Computed values

La2WO6 (I41/acd, no. 142) | r2SCAN | E_f: -3.26 eV atom⁻¹ [experiment: La2WO6 (phase not stated): formation enthalpy -2807 kJ/mol]
HfWSi (Pnma, no. 62), (112) surface | r2SCAN | surface energy σ: 2.56 J/m^2
Cs5AsS4 (Cmc21) | HSE06+D3 | theoretical Eg: 2.71 eV
CdIn2SnP4 (I-42m, no. 121) | HSE06 | theoretical Eg^dir: 1.30 eV
Ti2CoNiSb2 (P-4m2, no. 115) | r2SCAN | density: 7.45 g/cm^3 | energy relative to competing phases: 32 meV/atom | cohesive energy Ec: 4.55 eV atom⁻¹ | DOS(EF): 0.62 per eV per atom
AgZnGaS3 (C2221, no. 20), (130) surface | r2SCAN | surface energy σ: 0.46 J/m^2
BaMg2Si2O7 (C2/c, no. 15) | HSE06 | theoretical Eg: 6.47 eV
MgBeSe2 (I-42d) | a hybrid's calculation of manganese's light (HSE06 ΔSCF on r2SCAN+U's structure, scaled to measurement) | emission energy Eem of Mn²⁺: 2.13 eV
LuMgCu (P-62m, no. 189) | r2SCAN | density: 7.26 g/cm^3 | energy relative to competing phases: 15 meV/atom | cohesive energy Ec: 3.50 eV atom⁻¹ | DOS(EF): 0.74 per eV per atom
La4Se (P4/nmm, no. 129) | r2SCAN+rVV10 | net magnetic moment μ: 0.00 μB/atom
ZnSc2Se4 (Pnma, no. 62), (101) surface, slab: large | the study of adsorption in HSE06+D4 (starting from r2SCAN's structures) | CO adsorption energy (HSE06+D4): -0.69 eV
TiVO4 (P-421m, no. 113) | r2SCAN+U | theoretical Eg: 1.03 eV
Y2AgAlO5 (P-6m2) | HSE06 | theoretical Eg: 4.21 eV
CoSnGe (F-43m, no. 216) | r2SCAN | E_f: 0.08 eV atom⁻¹
Cu3AsTe4 (I-42m, no. 121), (102) surface | RPBE (remark: on (102), next to As and Te) | RPBE dissociative adsorption energy of O2 (adjacent fragments): -0.78 eV
Mg2GaF7 (P42/mnm, no. 136), (001) surface | r2SCAN | CO adsorption energy with the functional used in this calculation: -0.78 eV
ZrZnIn (P63/mmc, no. 194), (21-30) surface | r2SCAN | surface energy σ: 1.41 J/m^2
NaSn2(PO4)3 (R-3, no. 148), (10-14) surface | r2SCAN | surface energy σ: 1.02 J/m^2
VAl (P4/mmm, no. 123) | r2SCAN | density: 4.38 g/cm^3 | energy relative to competing phases: 49 meV/atom | cohesive energy Ec: 4.43 eV atom⁻¹ | DOS(EF): 0.52 per eV per atom
W7Se22 (P1, no. 1) | r2SCAN+rVV10 | net magnetic moment μ: 0.00 μB/atom
Lu3O3(OH)Se (R-3m), (0001) surface | r2SCAN+rVV10 | semilocal ionization energy: 2.24 eV | electron affinity Eea calculated with a semilocal XC functional: 0.11 eV
BiTa7O19 (P-6c2, no. 188) | r2SCAN | atomic volume: 12.5 Å^3/atom [experiment: volume 12.43 Å³/atom (diffraction)]
Ca4Ga6O12(O2) (Cmc21, no. 36), (112) surface | r2SCAN (remark: perhaps lowered by a distortion) | surface energy σ: 1.20 J/m^2
Ba5MgSc2W2O15 (R-3m, no. 166) | HSE06 | theoretical Eg^dir: 4.19 eV | density: 6.84 g/cm^3 | energy relative to competing phases: 1 meV/atom
GaAl5O9 (C2/m, no. 12) | r2SCAN | shear modulus: 107 GPa | Young's modulus (Y): 272 GPa
K5NaLiAl3Ge2O12 (P1, no. 1) | derived from HSE06, and from the study of self-trapping (r2SCAN, with the carrier's self-interaction removed), with any spin-orbit correction | theoretical energy gap, corrected for any spin-orbit coupling, minus the depth of the self-trapped hole (STH) state measured from the VBM: 2.38 eV
Zn3BeTe4 (I-42m, no. 121) | r2SCAN+rVV10 | E_f: -0.51 eV atom⁻¹
lithium tungstate (Fd-3m, no. 227) | r2SCAN | density: 5.78 g/cm^3 | energy relative to competing phases: 19 meV/atom | cohesive energy Ec: 5.62 eV atom⁻¹
Ti2CN (R-3m), (10-14) surface, slab: large | RPBE | RPBE ΔE_ads(*H): 0.14 eV
β-PbO (Pbcm) | the study of doping limits (r2SCAN+rVV10, against HSE06's band edges) | p-type pinning level E_pin − E_VBM: 0.65 eV | n-type Fermi-level limit below EC: -0.04 eV
Sc2ZnS (Cmcm, no. 63) | r2SCAN | theoretical Eg: 0.00 eV
Ti3(AsO4)4 (Fd-3, no. 203) | HSE06 | theoretical Eg^dir: 4.89 eV | theoretical band gap with SOC: 4.88 eV | density: 3.11 g/cm^3 | energy relative to competing phases: 34 meV/atom